{"formula": "CaIrRuSi2", "sg": "I-4m2", "xc": "r2SCAN", "mean atomic volume [Å^3/atom]": 16.8}
{"formula": "orthorhombic Sn2Cl3Br", "sg": "Cmcm, orthorhombic", "xc": "rVV10", "mean atomic volume [Å^3/atom]": 33.6}
{"formula": "monoclinic Hg5S4Se", "sg": "Cm, monoclinic", "xc": "r2SCAN", "mean atomic volume [Å^3/atom]": 26.7}
{"formula": "tetragonal Na2InAlSe4", "sg": "I-4, tetragonal", "xc": "r2SCAN", "mean atomic volume [Å^3/atom]": 28.2}
{"formula": "alpha-PbO2-type GeO2", "xc": "r2SCAN", "mean atomic volume [Å^3/atom]": 9.1, "lab value": "GeO2 (P42/mnm): volume 9.22 Å³/atom (diffraction)"}
{"formula": "Mn2RhGe", "sg": "P4/mmm", "xc": "HSE03", "mean atomic volume [Å^3/atom]": 14.8}
{"formula": "monoclinic Si6C4SnGe", "sg": "Cm, monoclinic", "xc": "PBEsol", "mean atomic volume [Å^3/atom]": 14.6}
{"formula": "tetragonal LaCuNiGe2", "sg": "I-4m2, tetragonal", "xc": "r2SCAN", "mean atomic volume [Å^3/atom]": 17.7}
{"formula": "rhombohedral PbAs2Te4", "sg": "R-3m, rhombohedral", "xc": "optB88-vdW", "mean atomic volume [Å^3/atom]": 31.6}
{"formula": "Sc2HfCu", "sg": "P4/mmm", "xc": "BEEF-vdW", "mean atomic volume [Å^3/atom]": 20.3}
{"formula": "rhombohedral H4SnNCl3", "sg": "R3, rhombohedral", "xc": "r2SCAN", "mean atomic volume [Å^3/atom]": 20.3}
{"formula": "CdI2-type MgCl2", "xc": "rev-vdW-DF2", "mean atomic volume [Å^3/atom]": 22.3, "lab value": "volume 22.68 Å³/atom (diffraction)"}
{"formula": "tetragonal Hg2ZnSe2Te", "sg": "I-4m2, tetragonal", "xc": "r2SCAN", "mean atomic volume [Å^3/atom]": 28.9}
{"formula": "rhombohedral Al4P2AsSb", "sg": "R3m, rhombohedral", "case": "+3% biaxial strain in the (0001) plane", "xc": "PET-OMAD-S (machine-learned potential)", "mean atomic volume [Å^3/atom]": 24.0}
{"formula": "orthorhombic RuIrO4", "sg": "Cmmm, orthorhombic", "xc": "PET-OMat-S (machine-learned potential)", "mean atomic volume [Å^3/atom]": 10.8}
{"formula": "orthorhombic CdZnS2", "sg": "Pmn21, orthorhombic", "xc": "PBEsol", "mean atomic volume [Å^3/atom]": 21.8}
{"formula": "tetragonal MgIn2Se4", "sg": "P-42m, tetragonal", "xc": "MS2", "mean atomic volume [Å^3/atom]": 28.4}
{"formula": "L12 Pt3Cd", "xc": "PBEsol", "mean atomic volume [Å^3/atom]": 15.8}
{"formula": "monoclinic CsClF2", "sg": "C2/m, monoclinic", "xc": "PBEsol", "mean atomic volume [Å^3/atom]": 28.2}
{"formula": "sphalerite (ZnS)", "xc": "LDA", "mean atomic volume [Å^3/atom]": 18.7, "lab value": "volume 20.51 Å³/atom (diffraction)"}
{"formula": "orthorhombic Cs3Br2Cl", "sg": "Cmcm, orthorhombic", "xc": "mBEEF", "mean atomic volume [Å^3/atom]": 48.1}
{"formula": "tetragonal Ti2AlRh", "sg": "P4/mmm, tetragonal", "xc": "HSE12", "mean atomic volume [Å^3/atom]": 14.9}
{"formula": "Ni3In2Ge", "sg": "P6/mmm", "case": "-2.4% biaxial strain in the (11-20) plane", "xc": "PBEsol", "mean atomic volume [Å^3/atom]": 15.5}
{"formula": "4H-Ge", "xc": "HSE06", "mean atomic volume [Å^3/atom]": 22.9, "lab value": "Ge (Fd-3m): volume 22.63 Å³/atom (298 K, diffraction)"}
{"formula": "cubic Nb3Cu", "sg": "Pm-3n, cubic", "xc": "r2SCAN", "mean atomic volume [Å^3/atom]": 16.6}
{"formula": "cubic Co3Ge", "sg": "Pm-3m, cubic", "xc": "mBEEF", "mean atomic volume [Å^3/atom]": 11.8}
{"formula": "wurtzite CdO", "case": "+4.5% biaxial strain in the (10-10) plane", "xc": "r²SCAN+D4", "mean atomic volume [Å^3/atom]": 16.3, "lab value": "unstrained CdO (Fm-3m): volume 12.94 Å³/atom (diffraction)"}
{"formula": "trigonal Al2PSb", "sg": "P3m1, trigonal", "xc": "PET-MAD-S 1.6 (machine-learned potential)", "mean atomic volume [Å^3/atom]": 24.8}
{"formula": "rhombohedral Mg2CdCuS4", "sg": "R3m, rhombohedral", "xc": "LDA", "mean atomic volume [Å^3/atom]": 16.9}
{"formula": "NbW3", "sg": "Immm", "case": "at 4 GPa", "xc": "r²SCAN+SOC", "mean atomic volume [Å^3/atom]": 16.1}
{"formula": "rhombohedral BaTiO3", "xc": "PBEsol", "mean atomic volume [Å^3/atom]": 12.7, "lab value": "volume 12.84 Å³/atom (diffraction)"}
{"formula": "Mg2BrI3", "sg": "Pm", "xc": "LDA", "mean atomic volume [Å^3/atom]": 30.6}